orthorhombic Al4P3As (Amm2), +2% biaxial strain in the (001) plane | DFT-PBE | cell volume per atom: 21.9 Å³ per atom
monoclinic Lu2TaNbO8 (P2), +2.4% biaxial strain in the (010) plane, other dimensions held | MACE-MPA-0 (machine-learned potential) | energy difference ΔE with respect to the unstrained lattice: 17.25 meV per atom | half-trace of the in-plane stress tensor (compression negative): 8.945 GPa
tetragonal Li4SrSe2F2 (P4/mmm) | PBE+D3(BJ) | E_f: -1.93 eV atom⁻¹
MoSTe, ultrathin sheet | rSCAN (remark: doubtful) | IP: 5.67 eV
MgNd2Cu2 (P4/mbm), -2.4% biaxial strain in the (001) plane, other dimensions held | MACE-MPA-0 (machine-learned potential) | energy difference ΔE with respect to the unstrained lattice: 10.09 meV per atom | half-trace of the in-plane stress tensor (compression negative): -2.952 GPa
hexagonal calcium hydride chloride (P63/mmc) | DFT-PBE | minimum optical phonon frequency ω_min at the Γ point (imaginary modes negative): 104.7 cm^-1 | mean electronic dielectric constant ε∞: 3.718
Fe2CoPd (P4/mmm) | DFT-PBEsol | net magnetic moment μ: 1.89 μ_B/atom
rhombohedral Li2GeTeO6 (R3), -1% biaxial strain in the (0001) plane | PBE+D3(BJ) | calculated Eg^dir: 1.834 eV; vs experiment: unstrained Li2GeTeO6 (R3): band gap 4.65 eV (powder, diffuse reflectance)
monoclinic Ga3PAs2 (Cc) | MACE-MPA-0 (machine-learned potential) | relative energy vs. Imm2 ordering: -0.667 meV per atom
wurtzite AlSb (P63mc), +2.25% biaxial strain in the (0001) plane, other dimensions held | DFT (LDA) (remark: doubtful) | low-frequency dielectric constant: 13.5; vs experiment: unstrained AlSb (zincblende, F-43m): static permittivity 11
V2Se8I (I422), +1.5% uniaxial strain along [110], other dimensions held | PET-MAD-S 1.6 (machine-learned potential) | energy difference ΔE with respect to the unstrained lattice: 0.516 meV per atom | σ_uniaxial (tensile > 0): 0.403 GPa
orthorhombic RuIr2VO8 (Cmm2) | DFT-PBEsol | calculated E_gap: 0.00 eV
orthorhombic HfZrO3Se (Pmm2) | MACE-MPA-0+D3(BJ) (machine-learned potential) | Voigt–Reuss–Hill shear modulus: 42.93 GPa | E_VRH: 111.2 GPa | Hill-averaged Poisson ratio: 0.295 | aggregate compressional wave velocity VP: 4.650 km/s | polycrystalline shear wave velocity: 2.506 km/s | Debye temperature derived from elastic moduli: 330.1 K
tetragonal ThBi2 (P4/nmm), at 1 GPa | r²SCAN+SOC (remark: doubtful) | N(E) within ~0.2 eV of EF: 0.401 states/eV per atom
monoclinic Si4GeSn3 (P2), +1% uniaxial strain along [010] | DFT-r2SCAN | longest center-to-vertex distance in the Ge coordination polyhedron: 2.625 Å | average transverse strain: -0.280 %
tetragonal Mn2Fe3CoNi4 (P4mm) | MACE-MPA-0 (machine-learned potential) | cell volume per atom: 11.5 Å³ per atom